1. AlGa2N3 [Cmc2_1]: MACE-MPA-0 (machine-learned potential) cell volume per atom 11.4 Å^3/atom
2. Sb2SSeTe [R3m]: r2SCAN+D3(BJ) cell volume per atom 27.7 Å^3/atom
3. zinc-blende GaAs [F-43m]: GFN1-xTB (tight binding) cell volume per atom 24.1 Å^3/atom; vs observed: volume 22.59 Å³/atom (diffraction)
4. HfTi2VO8 [Pm]: DFT-PBEsol cell volume per atom 17.1 Å^3/atom
5. MoNiAl4 [I4/mmm]: DFT (r2SCAN) cell volume per atom 17.1 Å^3/atom
6. hcp palladium: DFT-PBEsol cell volume per atom 14.6 Å^3/atom; vs observed: Pd (Fm-3m): volume 14.71 Å³/atom (diffraction)
7. GaVC2 [R3m]: DFT-PBEsol cell volume per atom 12.1 Å^3/atom
8. YZnPO [R-3m]: MACE-MPA-0 (machine-learned potential) cell volume per atom 16.9 Å^3/atom
9. WC-type tantalum monocarbide: PET-OMat-S (machine-learned potential) cell volume per atom 11.6 Å^3/atom; vs observed: TaC (Fm-3m): volume 11.04 Å³/atom (diffraction)
10. PdNi2 [P-3m1]: DFT-PBE cell volume per atom 12.6 Å^3/atom
11. Sn3MgO4 [Amm2]: PBE+D3(BJ) cell volume per atom 17.3 Å^3/atom
12. PdAuSn8 [C222]: PET-MAD-S 1.6 (machine-learned potential) cell volume per atom 24.9 Å^3/atom